Calculated properties

Compound  Symmetry  Case  Functional  Calculated band gap [eV]  measured
Zn4SSe3  P3m1, #156  under biaxial strain of -1% in the (0001) plane  RS-DDH  2.66  -
NaMgSb  P4/nmm  -  HSE06  1.59  -
Ba2AuSb  Fm-3m, #225  under biaxial strain of +1.5% in the (001) plane  TM  0.57  -
Pt7Ga  Fm-3m, #225  -  HSE06  0.00  -
RbAgTe  P4/nmm, #129  -  r2SCAN  1.27  -
NbV2Ga3  C2/m, #12  -  HISS  0.00  -
SbO2F  Cc, #9  -  HSE06+D3(BJ)  3.46  -
Ti2SSeTe2  P3m1, #156  using the Hf2SSeTe2 cell parameters  LDA+SOC  0.00  -
tetragonal perovskite SrSnO3  -  -  HSE06  3.54  SrSnO3 (Pnma): optical gap 3.88 eV (298 K, direct allowed transition, undoped, UV-visible absorption)
Y2LuAlO6  R-3  +2% biaxial strain in the (10-10) plane  HSE06  5.81  -
CuNbO3  C2/m, #12  under biaxial strain of +3% in the (100) plane  DD-RSH-CAM  3.10  unstrained CuNbO3 (C2/m): band gap 2.0 eV
Sc3Ru2Pt  Cmmm, #65  using the Sc3Ru2Ni cell parameters  r2SCAN+rVV10  0.00  -
CuTlO2  R-3m, #166  -  BEEF-vdW  0.00  -
SrCaCu2As2  P-3m1, #164  -  PBEsol+SOC  0.00  -
TiSiC2  P-4m2, #115  -  TPSSh  1.23  -
Ag2ZnGeS2Te2  Fmm2  -  HSE06  0.20  -